{"formula": "WCrSi4", "sg": "C2/m", "xc": "DFT-PBEsol", "cell parameter a [Å]": 8.279, "lattice parameter b [Å]": 3.141, "c [Å]": 6.255, "density [g/cm3]": 7.676, "mean nearest-neighbor separation [Å]": 2.524, "β (conventional cell) [deg]": 112.1}
{"formula": "SbSI", "sg": "Pnma", "lab value": "a = 8.533, b = 4.104, c = 10.142 Å (powder, 300 K, synchrotron XRD, on the paper's own axes)", "xc": "PBE+D3(BJ)", "cell parameter a [Å]": 8.426, "lattice parameter b [Å]": 4.057, "c [Å]": 10.12}
{"formula": "ferroelectric LiTaO3", "sg": "R3c", "case": "zirconium-for-tantalum substitution (Zr_Ta), 1 out of 8", "xc": "DFT-PBEsol", "cell parameter a [Å]": 5.159, "c [Å]": 13.87, "average nearest-neighbor distance at the 6-coordinate dopant site [Å]": 2.078, "relative change in volume per atom [%]": 1.209}
{"formula": "AuCuSn2", "sg": "P3m1", "xc": "DFT-r2SCAN", "cell parameter a [Å]": 4.257, "c [Å]": 15.87}
{"formula": "CoP3", "sg": "Im-3", "lab value": "a = 7.707 Å", "xc": "DFT-PBEsol", "cell parameter a [Å]": 7.640}
{"formula": "CuAu-ordered InGaSb2", "sg": "P-4m2", "xc": "DFT-PBE", "cell parameter a [Å]": 4.544, "c [Å]": 6.435}
{"formula": "face-centered cubic Pt", "lab value": "a = 3.924 Å (fcc), density 21.45 g/cm³ (pure)", "xc": "DFT-PBEsol", "cell parameter a [Å]": 3.916, "density [g/cm3]": 21.57, "mean nearest-neighbor separation [Å]": 2.769, "average nearest-neighbor distance around Pt (CN = 12) [Å]": 2.769}
{"formula": "Ta2Co", "sg": "I4/mcm", "case": "under -1% of biaxial strain in the (001) plane", "lab value": "unstrained Ta2Co (I4/mcm): a = 6.116, c = 4.969 Å (diffraction)", "xc": "DFT-PBE", "cell parameter a [Å]": 6.065, "c [Å]": 5.015}
{"formula": "ordered PbS0.5Se0.5", "sg": "R-3m", "case": "phosphorus-for-sulfur substitution (P_S), with 25% phosphorus", "xc": "DFT-PBEsol", "cell parameter a [Å]": 4.214, "c [Å]": 20.73, "average nearest-neighbor distance at the 6-coordinate dopant site [Å]": 2.907, "relative change in volume per atom [%]": -1.462}
{"formula": "stannite-type Cu2CdSnSe4", "case": "gallium-for-tin substitution (Ga_Sn), 1 out of 4", "xc": "DFT-r2SCAN", "cell parameter a [Å]": 5.807, "average nearest-neighbor distance at the 4-coordinate dopant site [Å]": 2.433}
{"formula": "ScBiO3", "sg": "R3c", "xc": "DFT-PBE", "cell parameter a [Å]": 5.783, "c [Å]": 14.62, "density [g/cm3]": 7.103, "mean nearest-neighbor separation [Å]": 2.120, "average nearest-neighbor distance around Sc (CN = 6) [Å]": 2.146}
{"formula": "cubic Laves phase HfV2", "case": "tungsten-for-vanadium substitution (W_V), 1 out of 16", "xc": "DFT-PBE", "cell parameter a [Å]": 7.340, "average nearest-neighbor distance at the 6-coordinate dopant site [Å]": 2.623, "relative change in volume per atom [%]": 0.827}
{"formula": "ordered Ta1.5Nb0.5O5", "sg": "Pmm2", "xc": "DFT-PBE", "cell parameter a [Å]": 3.858, "lattice parameter b [Å]": 7.421, "c [Å]": 6.234}
{"formula": "TiVSi2", "sg": "Pmmm", "case": "W substituting for V, 25% W", "xc": "DFT-r2SCAN", "cell parameter a [Å]": 3.430, "lattice parameter b [Å]": 3.751, "c [Å]": 4.288, "average nearest-neighbor distance at the 12-coordinate dopant site [Å]": 2.738, "relative change in volume per atom [%]": 1.684}
{"formula": "InAlPSb", "sg": "P3m1", "xc": "DFT-r2SCAN", "cell parameter a [Å]": 4.218, "c [Å]": 7.076}
{"formula": "WMoS2Se2", "sg": "R3m", "xc": "r2SCAN+D3(BJ)", "cell parameter a [Å]": 3.236, "c [Å]": 38.05}
{"formula": "CdBr2", "case": "indium-for-cadmium substitution (In_Cd) in a sheet, 1 out of 12", "xc": "DFT-r2SCAN", "cell parameter a [Å]": 4.028, "vertical height h between the lowest and highest atoms [Å]": 3.195, "average nearest-neighbor distance at the 6-coordinate dopant site [Å]": 2.911, "ΔA_atom/A_atom [%]": 0.818}
{"formula": "ScIn3AlN5", "sg": "R3m", "xc": "DFT-PBEsol", "cell parameter a [Å]": 3.419, "c [Å]": 42.12}
{"formula": "ordered Si0.5Ge0.125Sn0.375", "sg": "Cm", "case": "arsenic-for-germanium substitution (As_Ge), 1 out of 4", "xc": "DFT-PBE", "cell parameter a [Å]": 8.398, "lattice parameter b [Å]": 8.452, "c [Å]": 5.944, "average nearest-neighbor distance at the 4-coordinate dopant site [Å]": 2.575, "relative change in volume per atom [%]": 0.402}
{"formula": "GaSb", "case": "thin film exposing the (110) face, with a thickness of about 9 Å", "xc": "DFT (LDA)", "cell parameter a [Å]": 4.276, "lattice parameter b [Å]": 6.048, "mean nearest-neighbor separation [Å]": 2.613, "vertical height h between the lowest and highest atoms [Å]": 7.024}
{"formula": "HfSnGe2O8", "sg": "I-4", "case": "Ga substituting for Ge (site 1 of 2), 1 in 8", "xc": "DFT-PBE", "cell parameter a [Å]": 4.877, "c [Å]": 10.80, "average nearest-neighbor distance at the 4-coordinate dopant site [Å]": 1.888, "relative change in volume per atom [%]": 0.586}
{"formula": "MgAl2O4", "sg": "I41/amd", "xc": "DFT-PBE", "cell parameter a [Å]": 5.774, "c [Å]": 8.165}
{"formula": "YGaN2", "sg": "P-4m2", "xc": "DFT-PBEsol", "cell parameter a [Å]": 3.456, "c [Å]": 4.834}
{"formula": "Al4HfZrC5", "sg": "Cm", "case": "N substituting for C (site 5 of 5), 1 in 15", "xc": "DFT-PBE", "cell parameter a [Å]": 5.773, "lattice parameter b [Å]": 3.333, "c [Å]": 13.84, "average nearest-neighbor distance at the 6-coordinate dopant site [Å]": 2.283, "relative change in volume per atom [%]": -0.410}